Calculated properties

compound, symmetry, case, functional, volume per atom [Å^3/atom], measured
ordered Rb₀.₅K₀.₅O₃, C2/m, -, PBEsol, 17, -
Al3 Fe1 Ir4, P4/mmm, -, PBEsol, 13, -
Mo5 Ta3, Imm2, "(100) biaxial strain, ε = +2%", PET-OMat-S (machine-learned potential), 17, -
Ge4 Nb2 Ti1 Zr3, Amm2, -, r2SCAN, 18, -
Ca1 O4 Pb3, Cmmm, -, r2SCAN, 17, -
Ag2 As4 Ca3 Sn2, P-3m1, "(0001) biaxial strain, ε = +1%", rev-vdW-DF2, 25, -
Na2MgHgF6, R3, R3 order with 100% unlike pairs, PET-MAD-S 1.6 (machine-learned potential), 13, -
cinnabar-type HgSe, P3221, -, PET-OMAD-S+D3(BJ) (machine-learned potential), 24, HgSe (F-43m): volume 27.98 Å³/atom (diffraction)